Calculated properties

Task: estimate the evGW0 result for Ga24Al7SbN32 [P1, #1].
Answer: calculated bandgap 1.9 eV

When La4Ni3O8 (I4/mmm) is measured, the volume is 13.72 Å³/atom (diffraction).
Q: What does r2SCAN+U give for La4Ni3O8 [I4/mmm, #139]?
A: The volume is 14 Å^3/atom.

Task: estimate the r2SCAN+rVV10 result for the (1 1 0) facet of chalcopyrite-type LiPN2.
Answer: specific surface energy 2.3 J m-2

Task: estimate the r2SCAN result for the (3 1 1) facet of Sc2OsPt [Fm-3m, #225].
Answer: E_vac − E_F 3.5 eV

Q: What does r2SCAN+rVV10 give for CaPdPb [Pnma] (no spin)?
A: The enthalpy of formation is -0.7 eV/atom.

Task: estimate the the study of doping limits (r2SCAN, against HSE06's band edges) result for Na2CdSiO4 [I-42m, #121].
Answer: n-type dopability limit below the conduction-band minimum (CBM) 0.08 eV and E_pin(p-type) − E_VBM 1.38 eV

Q: What does r2SCAN give for Ca2Ni9Ga [Cmmm, #65] (remark: the magnetic order is undecided)?
A: The largest atom-resolved magnetic moment is 0.64 μ_B, the volume magnetization μ_0M is 0.23 T, the abs((N_↑ − N_↓)/(N_↑ + N_↓)) at E_F is 54 % and the min(E_non-FM) − E_FM is 3 meV per magnetic atom.

Q: What does r2SCAN give for the (0 0 1) facet of BaSrO2 [I4_1/amd, #141]?
A: The specific surface energy is 0.5 J m-2.

In the lab, RuSbS (P21/c) shows a density of 7.76 g/cm³ (arsenopyrite type, 298 K, X-ray density).
Task: estimate the HSE06 result for arsenopyrite-type RuSbS.
Answer: calculated direct gap E_g^dir 1.78 eV, theoretical density 7.80 g cm⁻³ and decomposition energy ΔE_d (compound minus competing phases) -4 meV/atom

Q: What does r2SCAN+rVV10 give for Ge7MoTe16 [I-4, #82]?
A: The magnetic moment is 0.0 μ_B/atom.

Q: What does r2SCAN give for La2Cu2Ga [Cmmm, #65]?
A: The theoretical density is 7.00 g cm⁻³, the decomposition energy ΔE_d (compound minus competing phases) is 42 meV/atom, the atomization energy per atom is 4.05 eV/atom and the electronic DOS g(E_F) is 0.66 per eV per atom.

Q: What does r2SCAN give for Mn3Ge5 [P-4n2, #118]?
A: The volume is 15 Å^3/atom.

Task: estimate the a hybrid's calculation of manganese's light (HSE06 ΔSCF on r2SCAN+U's structure, scaled to measurement) result for KCdAsO4 [Pnma, #62].
Answer: emission energy E_em of Mn²⁺ 1.945 eV

Task: estimate the r2SCAN result for pseudowollastonite-type SrSiO3.
Answer: Wulff shape elongation 1.44, flatness of the crystal's equilibrium form 1.13, fraction of the Wulff shape covered by the predominant {hkl} family 27 %, average surface energy γ_avg of the Wulff particle 0.85 J m-2 and ΔE_f (5 nm particle) -3.163 eV/atom

Q: What does LDA give for SrCaSi3 [Cmcm, #63]?
A: The magnetic moment is 0.0 μ_B/atom.

Task: estimate the r2SCAN result for Hf3Zn11 [Cmmm].
Answer: volume 16 Å^3/atom

Q: What does r2SCAN+rVV10 give for rock salt YN [Fm-3m, #225]?
A: The G is 131 GPa and the Young's modulus is 314 GPa.

Task: estimate the r2SCAN result for Mg5Ta3N8 [R-3m, #166].
Answer: Wulff shape elongation 1.01, flatness of the crystal's equilibrium form 1, fraction of the Wulff shape covered by the predominant {hkl} family 100 %, average surface energy γ_avg of the Wulff particle 1.28 J m-2, ΔE_f (5 nm particle) -1.174 eV/atom and equilibrium morphology sphericity 0.81

Task: estimate the r2SCAN+rVV10 result for the (10-13) facet of ScAuSi [P-6m2, #187].
Answer: specific surface energy 1.7 J m-2

Task: estimate the r2SCAN result for TiV4W [F-43m, #216].
Answer: theoretical density 8.44 g cm⁻³, decomposition energy ΔE_d (compound minus competing phases) 20 meV/atom, atomization energy per atom 5.24 eV/atom and electronic DOS g(E_F) 1.68 per eV per atom

Q: What does r2SCAN+rVV10 give for NaBi3Se5 [C2/m, #12]?
A: The magnetic moment is 0.0 μ_B/atom.

Experiment gives BeO (P63mc) a band gap of 10.63 eV (wurtzite, 77 K, direct).
Task: estimate the an optimally tuned hybrid result for wurtzite BeO [P6_3mc, #186].
Answer: calculated bandgap 11.4 eV

Q: What does a search for other structures (r2SCAN+rVV10, from learned potentials' guesses) give for Zr5Ge2Te2 [Cmce, #64]?
A: The energy of the lowest competing structure found in a search relative to this crystal is -1 meV/atom.

Task: estimate the r2SCAN result for Nb3AuZn [P2_13, #198].
Answer: enthalpy of formation -0.1 eV/atom